First-principles data

According to PET-MAD-S 1.6 (machine-learned potential), In4S4TeSe (space group C2/m) has a Hill-averaged shear modulus GH of 25.77 GPa, a Young's modulus (Voigt–Reuss–Hill average) of 65.52 GPa, a Poisson's ratio (Voigt–Reuss–Hill average) of 0.271, an isotropic aggregate VP of 4.018 km/s, a transverse sound velocity vt of the polycrystalline aggregate of 2.251 km/s and a Debye temperature ΘD from the average sound velocity of 252.0 K. According to r2SCAN, the Nb-Au compound NbAu2 (space group P6/mmm) has a product of resistivity and electron mean free path in the ab plane of 30.30 10⁻¹⁶ Ω m² and a bulk resistivity × MFP, c direction of 9.353 10⁻¹⁶ Ω m². According to vdW-DF2, the Ru-Rh compound RuRh3 (space group Pmmm) has a computed band gap of 0.00 eV. At the r2SCAN+SOC level, hafnium zirconium vanadium nitride (Hf2ZrVN4) (space group Pmm2) (lattice parameters set to Hf2ZrTaN4 values) shows a computed band gap of 0.00 eV. According to HSE06, radium barium selenide (RaBa2Se3) (space group P-3m1) has a unit-cell parameter a of 4.736 angstrom, a cell parameter along the c axis of 11.61 angstrom, a ρ of 5.431 g cm⁻³, an avg. NN distance rNN of 3.339 angstrom and a mean interatomic distance between barium and its 6 nearest neighbouring atoms of 3.329 angstrom. According to EV93, tungsten phosphide (WP2) (space group C2/m) (applied [100]–[010] shear of +3.6%) has a computed band gap of 0.00 eV. As measured, unstrained WP2 (Cmc21) has a band gap of 0 eV (a metal, no gap). At the HSE06 level, the Ta-Au compound TaAu2 (space group P2_1/m) shows a D(E) averaged from about 0.4 eV below to about 0.4 eV above EF of 0.412 states/eV per atom. According to r2SCAN, hexagonal close-packed Ni (applied [1-100]–[11-20] shear of +3%) has a lowest zone-centre optic mode frequency (negative when imaginary) of 104.5 1/cm. According to HSE06, SnHg2TeSSe (space group P21) (at 3 GPa) has a computed band gap of 0.00 eV. According to CHGNet 0.3.0 (machine-learned potential), AlBAs2 (space group R3m) (-3% [1-100] uniaxial strain) (remark: doubtful: it relaxed to a cell whose proportions differ from the given one's by over 8%) has an elastic strain energy of 3.314 meV/atom and a uniaxial stress σ (positive in tension) of -1.744 GPa. According to HSE12s, NbSn2PtS8 (space group P2/m) has a computed band gap of 0.00 eV. According to SG4, Cu2P (space group Fm-3m) has an atomic volume of 13.2 Å3/atom.